Benchmark for CuCNS (P63mc)

### Lattice constant c
| source | value | notes |
|---|---|---|
| DFT (PBEsol) | 10.86 Å | calculated |
| r2SCAN meta-GGA | 10.91 Å | calculated |
| HSE06 hybrid DFT | 10.94 Å | calculated |
| measured | 10.938 Å | - |
| measured | 10.97 Å | β, 2H, single crystal, X-ray diffraction |

### Band gap
| source | value | notes |
|---|---|---|
| GW (G₀W₀@PBE) | 3.15 eV | calculated |
| HSE03 | 3.00 eV | calculated |
| DFT-LDA | 1.93 eV | calculated |
| mTASK | 2.95 eV | calculated |
| LAK | 2.32 eV | calculated |
| DFT (PBE) | 2.04 eV | calculated |
| HSE06 hybrid DFT | 3.20 eV | calculated |
| r2SCAN+rVV10 | 2.07 eV | calculated |
| rSCAN | 2.19 eV | calculated |
| DFT (PBEsol) | 1.89 eV | calculated |
| AM05 | 2.03 eV | calculated |
| PBEsol+D3 | 1.78 eV | calculated |
| r2SCAN meta-GGA | 2.17 eV | calculated |
| DD-r2SCANH with spin-orbit coupling | 3.78 eV | calculated |
| measured | 3.6 eV | - |

### Lattice constant a
| source | value | notes |
|---|---|---|
| HSE06 hybrid DFT | 3.888 Å | calculated |
| DFT (PBEsol) | 3.762 Å | calculated |
| r2SCAN meta-GGA | 3.788 Å | calculated |
| measured | 3.856 Å | β, 2H, single crystal, X-ray diffraction |
| measured | 3.85 Å | - |